Computed values

formula; space group; system; method; result; experiment
Br2 Zr1; P3̄m1; -; DFT (PBE); magnetic moment 0.00 μB/atom; -
CaMo2O4; I41/amd; -; r2SCAN+U; density 5.51 g/cm³; -
Co1 Fe1 S4; P2₁/c; -; DFT (r2SCAN); volume 13.6 Å³/atom; -
Be1 Ir2 Zn1; P4/mmm; -; DFT (r2SCAN); formation energy -0.35 eV/atom; -
Fe1 Na1 O2; I4̄2d; -; hybrid DFT (HSE06); volume 13.5 Å³/atom; Fe1 Na1 O2 (Pna21): volume = 13.60 Å³/atom (diffraction)
Ge1 Li1 Ni1 Pt1; Pmmm; -; DFT (r2SCAN); "shear modulus 73 GPa; Young's modulus 188 GPa"; -
Au1 I7 Rb2; I4/mmm; -; r2SCAN+rVV10; magnetic moment 0.00 μB/atom; -
Gd2 P4 Y3; P3̄m1; -; r2SCAN+rVV10; volume 24.4 Å³/atom; -
In7 Mg1 Zr2; P4/m; -; DFT (r2SCAN); volume 22.4 Å³/atom; -
Mn1 Mo1 O4; Cmcm; -; DFT (PBE); calculated band gap 1.57 eV; -
Cs2 F6 K1 La1; I4/m; -; DFT (r2SCAN); "density 4.11 g/cm³; energy above competing phases 21 meV/atom; cohesive energy 4.68 eV/atom"; -
B2 Mn3 Sc1; P6/mmm; -; DFT (r2SCAN); "density 5.61 g/cm³; energy above competing phases 92 meV/atom; cohesive energy 4.71 eV/atom; states at Fermi level 0.47 per eV per atom"; -
As1 Cr1 Mn1; R3̄m; -; DFT (r2SCAN); calculated band gap 0.37 eV; -
Ag2 Ba1 Se4 Sn1; I222; -; DFT (PBEsol); formation energy -0.71 eV/atom; -
α-MoGe₂; -; -; DFT (r2SCAN); "density 8.50 g/cm³; energy above competing phases -75 meV/atom; cohesive energy 4.61 eV/atom; states at Fermi level 0.10 per eV per atom"; MoGe2 (β, MoSi2 type, I4/mmm): density = 8.91 g/cm³ (calculated from X-ray cell)
Y2NiSi3; C2221; -; DFT (r2SCAN); "shear modulus 76 GPa; Young's modulus 186 GPa"; -
Au1 Cl3 I1 Rb2; Cmmm; -; r2SCAN+rVV10; volume 32.6 Å³/atom; -
Cl3 Sc1 Zr2; C2/m; -; r2SCAN+D4; formation energy -1.64 eV/atom; -
Bi1 Pd1; P6₃/mmc; -; DFT (r2SCAN); formation energy -0.20 eV/atom; -
Gd2MgCu2; P4/mbm; -; DFT (r2SCAN); "shear modulus 23 GPa; Young's modulus 62 GPa"; -
Li5 N1 S1; P4/mmm; start: r²SCAN; GW (G0W0 from r2SCAN); calculated band gap 3.17 eV; -
La3Y4Pd3; P63mc; -; DFT (PBE); "largest atomic moment 0.05 μB; magnetisation 0.02 T; size of the spin polarisation at Fermi level 0.0 %; lead of parallel spins over the best other order 0.0 meV per magnetic atom"; -
Si1 Te3 Tl3; R3̄; -; DFT (r2SCAN); calculated band gap 1.44 eV; -
H1 Mn2 Na1 O2; Cc; -; DFT (r2SCAN); "largest atomic moment 3.65 μB; magnetisation 0.00 T; lead of parallel spins over the best other order -243 meV per magnetic atom"; -
Mn1 O2 Se3 U2; I4/mmm; -; DFT (r2SCAN); formation energy -2.22 eV/atom; -
B13 Hf2 Ta4; Cmmm; ISPIN = 1; DFT (r2SCAN); "density 11.42 g/cm³; cohesive energy 7.26 eV/atom; states at Fermi level 0.23 per eV per atom"; -
Cs1 Cu1 Se3 Zr1; Cmcm; -; DFT (r2SCAN); magnetic moment 0.00 μB/atom; -
Rh5 Sn6 Ti4; R3̄m; -; DFT (r2SCAN); "density 8.00 g/cm³; cohesive energy 4.97 eV/atom; states at Fermi level 0.54 per eV per atom"; -
F5 Li1 W1; P4/n; -; DFT (r2SCAN); "density 4.99 g/cm³; energy above competing phases 86 meV/atom; cohesive energy 4.76 eV/atom"; -
Br9 Mo2 Rb3; R3m; -; r2SCAN+rVV10; formation energy -1.34 eV/atom; -
trigonal K₂GeF₆; -; -; DFT (PBE); magnetic moment 0.00 μB/atom; -
In1 Sb1; -; -; HSE06 under pressure (with r2SCAN+rVV10's cells and pressures); "HSE06 gap's slope with the logarithm of the volume -6.59 eV; least direct HSE06 gap's slope with the logarithm of the volume -6.59 eV"; -